DFT-PBE predicts that Sr$_2$Ni$_4$Cu$_2$P$_5$ (space group I4/mmm, no. 139) has a lattice parameter a of 3.984 Å and a unit-cell edge length c of 24.83 Å.
PBE+U gives Cs$_2$VO$_3$F (space group Pnma, no. 62) a lattice parameter a of 8.703 Å, a cell parameter along the b axis of 6.635 Å and a unit-cell edge length c of 11.50 Å.
DFT-PBEsol predicts that Mg$_2$ZnO$_3$ (space group I4/mmm, no. 139) (biaxially strained by +0.75% in the (001) plane) has a lattice parameter a of 3.019 Å, a unit-cell edge length c of 12.60 Å, a volumetric mass density of 4.685 g/cm^3, a mean nearest-neighbour (NN) spacing of 2.095 Å, a shortest Mg–neighbor distance in the first coordination shell of 2.084 Å and a maximum distance from Mg to its first-shell neighbors of 2.135 Å.
DFT-PBEsol gives MnPtCo$_6$ (space group P4/mmm, no. 123) (remark: not the ground state) a lattice parameter a of 5.028 Å, a unit-cell edge length c of 3.526 Å, a volumetric mass density of 11.24 g/cm^3, a mean nearest-neighbour (NN) spacing of 2.470 Å, a shortest Mn–neighbor distance in the first coordination shell of 2.468 Å and a maximum distance from Mn to its first-shell neighbors of 2.514 Å.
DFT-PBE predicts that vanadium(IV) oxide (space group I4/m, no. 87) (ferromagnetic configuration) has a lattice parameter a of 10.12 Å, a unit-cell edge length c of 2.853 Å, a volumetric mass density of 3.768 g/cm^3 and a mean nearest-neighbour (NN) spacing of 1.854 Å. In the lab, VO2 (P21/c) shows a density of 4.65 g/cm³. In the lab, VO2 (VO2 (A_H), I4/m) shows a = 8.476, c = 3.824 Å.
DFT-PBEsol gives ordered Mg$_{0.6}$Zn$_{0.4}$S (space group Immm, no. 71) (uniaxial [010] strain of -1%) a lattice parameter a of 3.629 Å, a cell parameter along the b axis of 5.071 Å, a unit-cell edge length c of 18.12 Å, a volumetric mass density of 3.626 g/cm^3, a mean nearest-neighbour (NN) spacing of 2.523 Å and a shortest Mg–neighbor distance in the first coordination shell of 2.535 Å.
DFT-PBEsol gives rhombohedral perovskite lanthanum gallium oxide a lattice parameter a of 5.526 Å, a unit-cell edge length c of 13.27 Å, a volumetric mass density of 7.283 g/cm^3, a mean nearest-neighbour (NN) spacing of 2.060 Å, a shortest Ga–neighbor distance in the first coordination shell of 1.975 Å and a maximum distance from Ga to its first-shell neighbors of 1.975 Å. As measured, LaGaO3 (R-3c) has a = 5.579, c = 13.54 Å (high-temperature, LaAlO3 type, high-temperature phase, hexagonal axes). As measured, LaGaO3 (perovskite, Pnma) has a density of 7.208 g/cm³ (from unit-cell volume).
DFT-PBE predicts that magnesium metaniobate (space group P-42$_1$m, no. 113) (uniaxial [110] strain of +1.5%) has a lattice parameter a of 4.797 Å, a unit-cell edge length c of 9.324 Å, a volumetric mass density of 4.739 g/cm^3, a mean nearest-neighbour (NN) spacing of 1.939 Å, a shortest O–neighbor distance in the first coordination shell of 1.835 Å and a maximum distance from O to its first-shell neighbors of 2.243 Å. Experimentally, unstrained MgNb2O6 (magnocolumbite, Pbcn) has a density of 4.99 g/cm³.
DFT-PBE predicts that Mn5Ga3Al2 (space group C2/m) (no spin) has a lattice parameter a of 7.152 Å, a cell parameter along the b axis of 4.122 Å, a unit-cell edge length c of 8.751 Å, a volumetric mass density of 7.190 g/cm^3 and a mean nearest-neighbour (NN) spacing of 2.494 Å.
DFT (LDA) predicts that MoCu$_5$ (space group R-3c, no. 167) (biaxially strained by +1.5% in the (0001) plane) has a lattice parameter a of 4.479 Å, a unit-cell edge length c of 24.90 Å, a volumetric mass density of 9.529 g/cm^3, a mean nearest-neighbour (NN) spacing of 2.528 Å, a shortest Cu–neighbor distance in the first coordination shell of 2.510 Å and a maximum distance from Cu to its first-shell neighbors of 2.624 Å.
DFT-PBEsol gives ZnB4Sn (space group Pmmm) (at 16 GPa) a lattice parameter a of 3.026 Å, a cell parameter along the b axis of 3.581 Å, a unit-cell edge length c of 5.248 Å, a volumetric mass density of 6.638 g/cm^3, a mean nearest-neighbour (NN) spacing of 1.978 Å and a shortest Sn–neighbor distance in the first coordination shell of 2.514 Å.
DFT (r2SCAN) gives Ga$_5$AlAs$_6$ (space group P-4m2, no. 115) (at p = 6 GPa) a lattice parameter a of 3.917 Å, a unit-cell edge length c of 16.61 Å, a volumetric mass density of 5.377 g/cm^3, a mean nearest-neighbour (NN) spacing of 2.397 Å and an average nearest-neighbor distance at the 4-coordinate Ga site of 2.398 Å.
DFT (r2SCAN) gives RuIrO$_4$ (space group Cmmm, no. 65) a lattice parameter a of 6.349 Å, a cell parameter along the b axis of 6.360 Å, a unit-cell edge length c of 3.148 Å, a volumetric mass density of 9.335 g/cm^3, a mean nearest-neighbour (NN) spacing of 1.953 Å and a shortest Ru–neighbor distance in the first coordination shell of 1.939 Å.
DFT (r2SCAN) gives Ag$_2$Cu$_2$Al (space group Immm, no. 71) a lattice parameter a of 2.819 Å, a cell parameter along the b axis of 3.678 Å, a unit-cell edge length c of 13.96 Å, a volumetric mass density of 8.487 g/cm^3, a mean nearest-neighbour (NN) spacing of 2.648 Å and a shortest Al–neighbor distance in the first coordination shell of 2.736 Å.
DFT-PBE predicts that RuNiGe$_2$ (space group P2$_1$, no. 4) (at p = 8 GPa) has a lattice parameter a of 4.699 Å, a cell parameter along the b axis of 4.755 Å, a unit-cell edge length c of 4.731 Å, a volumetric mass density of 9.583 g/cm^3, a mean nearest-neighbour (NN) spacing of 2.431 Å and a shortest Ru–neighbor distance in the first coordination shell of 2.437 Å.
DFT-PBEsol gives Ni$_3$Ag$_3$Sn$_2$ (space group Pm, no. 6) (uniaxial [100] strain of -1.6%) a lattice parameter a of 5.140 Å, a cell parameter along the b axis of 4.356 Å, a unit-cell edge length c of 5.479 Å, a volumetric mass density of 9.990 g/cm^3, a mean nearest-neighbour (NN) spacing of 2.596 Å and a shortest Ni–neighbor distance in the first coordination shell of 2.520 Å.
DFT-PBEsol gives Ag$_2$SeP (space group R-3m, no. 166) (at p = 2.5 GPa) a lattice parameter a of 3.764 Å, a unit-cell edge length c of 17.49 Å, a volumetric mass density of 7.559 g/cm^3, a mean nearest-neighbour (NN) spacing of 2.584 Å, a shortest P–neighbor distance in the first coordination shell of 2.549 Å and a maximum distance from P to its first-shell neighbors of 2.549 Å.
rev-vdW-DF2 predicts that Mo2S2TeSe (space group P3m1) has a lattice parameter a of 3.290 Å, a unit-cell edge length c of 25.72 Å, a volumetric mass density of 6.371 g/cm^3, a mean nearest-neighbour (NN) spacing of 2.493 Å, a shortest Te–neighbor distance in the first coordination shell of 2.715 Å and a maximum distance from Te to its first-shell neighbors of 2.716 Å.
DFT (LDA) gives ordered Hf$_{0.25}$Ti$_{0.75}$Si (space group Pmn2$_1$, no. 31) (biaxially strained by -1% in the (001) plane) a lattice parameter a of 3.590 Å, a cell parameter along the b axis of 12.86 Å, a unit-cell edge length c of 5.021 Å, a volumetric mass density of 6.223 g/cm^3, a mean nearest-neighbour (NN) spacing of 2.458 Å and a shortest Si–neighbor distance in the first coordination shell of 2.373 Å.
DFT-PBEsol gives paraelectric lithium metaniobate (space group R-3c, no. 167) a lattice parameter a of 5.179 Å, a unit-cell edge length c of 13.64 Å, a volumetric mass density of 4.648 g/cm^3, a mean nearest-neighbour (NN) spacing of 1.968 Å, a shortest Li–neighbor distance in the first coordination shell of 1.965 Å and a maximum distance from Li to its first-shell neighbors of 1.965 Å. In experiments on it, a = 5.138, c = 13.499 Å (diffraction). In experiments on LiNbO3 (R3c), the density is 4.647 g/cm³ (single crystal, congruent composition).
DFT-PBEsol gives Mo$_3$Mn$_3$Pt$_2$ (space group P-6m2, no. 187) a lattice parameter a of 5.437 Å, a unit-cell edge length c of 4.223 Å, a volumetric mass density of 12.94 g/cm^3, a mean nearest-neighbour (NN) spacing of 2.567 Å, a shortest Mo–neighbor distance in the first coordination shell of 2.566 Å and a maximum distance from Mo to its first-shell neighbors of 2.867 Å.
DFT (r2SCAN) gives zinc-blende beryllium selenide (space group F-43m, no. 216) a lattice parameter a of 5.167 Å, a volumetric mass density of 4.236 g/cm^3, a mean nearest-neighbour (NN) spacing of 2.237 Å and a shortest Be nearest-neighbor distance of 2.237 Å. Measurements on it find a = 5.139 Å (sphalerite, 298 K) and a density of 4.315 g/cm³ (sphalerite).
DFT-PBEsol gives ordered Sr$_{0.5}$Ca$_{0.5}$F$_2$ (space group R-3m, no. 166) a lattice parameter a of 3.961 Å, a unit-cell edge length c of 19.32 Å, a volumetric mass density of 3.866 g/cm^3 and a mean nearest-neighbour (NN) spacing of 2.375 Å.
rev-vdW-DF2 gives PbSnCS (space group P3m1) a lattice parameter a of 3.673 Å, a unit-cell edge length c of 8.141 Å, a volumetric mass density of 6.461 g/cm^3 and a mean nearest-neighbour (NN) spacing of 2.425 Å.